Calculated properties

ordered AlP$_{0.5}$As$_{0.5}$ (R3m) by DFT-PBE => a 3.972 Å, cell length c 38.93 Å, calculated density 2.995 g cm⁻³, mean NN distance 2.414 Å, shortest nearest-neighbor distance 2.385 Å
PtNi3 (C2/c) by DFT-PBE => a 5.158 Å, b lattice parameter 10.34 Å, cell length c 4.467 Å, calculated density 12.60 g cm⁻³, mean NN distance 2.518 Å, lattice angle β of the conventional cell 124.8 degrees
ordered W$_{0.5}$Mo$_{0.5}$Si$_2$ (Cmme) by DFT-PBEsol => a 4.519 Å, b lattice parameter 7.815 Å, cell length c 9.038 Å, calculated density 8.159 g cm⁻³, mean NN distance 2.588 Å, shortest nearest-neighbor distance 2.579 Å
K2SbNbO6 (P4/mmm), Hf substituting for Nb, 1 in 4 by DFT-PBEsol => a 4.010 Å, cell length c 7.971 Å, avg. dopant–NN distance (6 neighbors) 2.062 Å, change in average atomic volume 1.530 %
NiN2O6 (Pa-3), Si substituting for N, 1 in 8 by DFT-PBE => a 7.573 Å, avg. dopant–NN distance (3 neighbors) 1.573 Å, change in average atomic volume 2.958 %
AlInS$_3$ (R$\bar{3}$) by DFT-PBE => a 6.342 Å, cell length c 17.30 Å
Ta$_2$Si (I4/mcm) by DFT-PBE => a 6.195 Å, cell length c 5.080 Å, calculated density 13.28 g cm⁻³, mean NN distance 2.609 Å, shortest nearest-neighbor distance 2.540 Å [experimental value: a = 6.157 Å (tetragonal), density = 13.5 g/cm³ (C16)]
ZnI$_2$O$_6$ (P2$_1$), $\mathrm{Si_{I}}$ center (site 1 of 2), with 25% silicon by DFT-r2SCAN => a 5.305 Å, b lattice parameter 5.320 Å, cell length c 8.922 Å, avg. dopant–NN distance (3 neighbors) 1.620 Å, change in average atomic volume -6.785 %
Cs2AuCuO2 (C2/m) by DFT-PBEsol => a 10.61 Å, b lattice parameter 5.823 Å, cell length c 5.333 Å, calculated density 5.635 g cm⁻³, mean NN distance 2.239 Å, lattice angle β of the conventional cell 93.32 degrees
SbSI (Pnma), $\mathrm{Te_{I}}$ center, with 12.5% tellurium by PBE+D3(BJ) => a 8.430 Å, b lattice parameter 4.057 Å, cell length c 9.997 Å, avg. dopant–NN distance (2 neighbors) 3.009 Å, change in average atomic volume -1.127 %
FeLaSi (P4/nmm), $\mathrm{Ni_{Fe}}$ center, substituted fraction x = 1/8 by DFT-PBE => a 4.066 Å, cell length c 7.289 Å, avg. dopant–NN distance (4 neighbors) 2.377 Å, change in average atomic volume -0.062 %
LaB6 (Pm-3m) by DFT-PBEsol => a 4.131 Å [experimental value: a = 4.153 Å (cubic, CsCl type)]
AlScMgO$_4$ (R3m), $\mathrm{Cd_{Al}}$ center, substituted fraction x = 1/4 by DFT-PBE => a 3.325 Å, cell length c 25.22 Å, avg. dopant–NN distance (5 neighbors) 2.132 Å, change in average atomic volume 4.223 %
AlScO$_3$ (R3c), $\mathrm{Si_{Al}}$ center, substituted fraction x = 1/8 by DFT-PBE => a 5.110 Å, cell length c 13.24 Å, avg. dopant–NN distance (6 neighbors) 1.833 Å, change in average atomic volume -0.713 %
half-Heusler PtTiGe (F$\bar{4}$3m), $\mathrm{Ir_{Pt}}$ center, substituted fraction x = 1/8 by DFT-PBE => a 5.986 Å, avg. dopant–NN distance (8 neighbors) 2.566 Å, change in average atomic volume -0.076 %
Sn$_3$NbS$_6$Se$_2$ (P$\bar{3}$m1) by PBE+D3(BJ) => a 3.628 Å, cell length c 23.36 Å
Ni$_3$Co$_3$Fe$_2$ (P$\bar{4}$m2), $\mathrm{Pd_{Ni}}$ center (next to 4 Co, 4 Fe and 4 Ni), with 8.33% palladium by DFT-PBE => a 3.579 Å, cell length c 7.012 Å, avg. dopant–NN distance (12 neighbors) 2.562 Å, change in average atomic volume 1.430 %
Cu$_3$SbSe$_4$ (Fmm2) by DFT-r2SCAN => a 8.005 Å, b lattice parameter 8.011 Å, cell length c 11.30 Å, calculated density 5.758 g cm⁻³, mean NN distance 2.426 Å, avg. distance from Sb to its 4 NNs 2.610 Å [experimental value: Cu3SbSe4 (sphalerite): density = 6 g/cm³ (experimental)]
SeS3 (P3121) by PBE+D3(BJ) (remark: doubtful) => a 8.430 Å
InGaAlAs3 (Cm), Pb substituting for Ga (site 2 of 2), 1 in 6 by DFT (LDA) => a 15.18 Å, b lattice parameter 4.099 Å, cell length c 9.749 Å, avg. dopant–NN distance (4 neighbors) 2.719 Å, change in average atomic volume 2.440 %
ordered PbS$_{0.75}$Se$_{0.25}$ (R$\bar{3}$m), $\mathrm{Te_{Se}}$ center, substituted fraction x = 1/4 by DFT-PBEsol => a 4.217 Å, cell length c 41.33 Å, avg. dopant–NN distance (6 neighbors) 3.125 Å, change in average atomic volume 1.051 %
MnCoSr$_2$O$_5$ (P4/mmm) by DFT-PBE => a 5.470 Å, cell length c 3.776 Å, calculated density 5.425 g cm⁻³, mean NN distance 2.062 Å, avg. distance from Sr to its 10 NNs 2.710 Å
L10 CoPt (P4/mmm) by DFT-PBEsol => a 2.657 Å, cell length c 3.678 Å, calculated density 16.25 g cm⁻³, mean NN distance 2.629 Å, shortest nearest-neighbor distance 2.629 Å [experimental value: a = 2.691, c = 3.684 Å (diffraction); CoPt (phase not stated): density = 15.7 g/cm³ (X-ray density)]
TiN, $\mathrm{O_{N}}$ center, substituted fraction x = 1/16 by DFT-PBEsol => a 4.209 Å, avg. dopant–NN distance (6 neighbors) 2.196 Å, change in average atomic volume 0.312 %
MoN (P6$_3$/mmc), $\mathrm{O_{N}}$ center, with 25% oxygen by DFT-PBE => a 2.842 Å, cell length c 11.72 Å, avg. dopant–NN distance (6 neighbors) 2.302 Å, change in average atomic volume 1.756 %
Ti$_3$SrBa$_2$O$_9$ (Pm), $\mathrm{N_{O}}$ center (site 1 of 9), with 5.56% nitrogen by DFT-PBE => a 3.988 Å, b lattice parameter 3.945 Å, cell length c 12.70 Å, average distance from the dopant atom to the nearest neighboring atom 2.049 Å, change in average atomic volume 1.815 %
ZrTe$_2$ (P$\bar{3}$m1), $\mathrm{Br_{Te}}$ center, biaxial ε$_∥$ = -0.75% on (0001), 12.5% Br by PBE+D3(BJ) => a 3.846 Å, cell length c 6.597 Å, avg. dopant–NN distance (3 neighbors) 2.796 Å, change in average atomic volume 0.481 %
Cu by DFT-PBEsol => a 3.577 Å, calculated density 9.219 g cm⁻³, mean NN distance 2.530 Å, shortest nearest-neighbor distance 2.530 Å [experimental value: a = 3.615 Å (291 K, X-ray diffraction), density = 8.933 g/cm³ (polycrystal, drawn wire)]
SnGe$_5$ (C2/m), $\mathrm{As_{Sn}}$ center, with 25% arsenic by DFT-PBEsol => a 13.64 Å, b lattice parameter 4.111 Å, cell length c 11.61 Å, avg. dopant–NN distance (4 neighbors) 2.518 Å, change in average atomic volume -0.897 %
AlAgSSe (R3m), $\mathrm{Zn_{Al}}$ center, with 25% zinc and +3% equibiaxial strain parallel to (0001) in the ordered crystal's frame by DFT-PBE => a 4.208 Å, cell length c 19.63 Å, average distance from the dopant atom to the nearest neighboring atom 2.257 Å, change in average atomic volume 0.288 %
Al$_2$GaIn$_3$N$_6$ (Cm) by DFT-PBEsol => a 12.24 Å, b lattice parameter 3.317 Å, cell length c 7.943 Å
TaHfSi (Fmmm), $\mathrm{Nb_{Ta}}$ center, with 8.33% niobium by DFT-PBE => a 5.157 Å, b lattice parameter 8.827 Å, cell length c 9.119 Å, avg. dopant–NN distance (15 neighbors) 3.096 Å, change in average atomic volume 0.065 %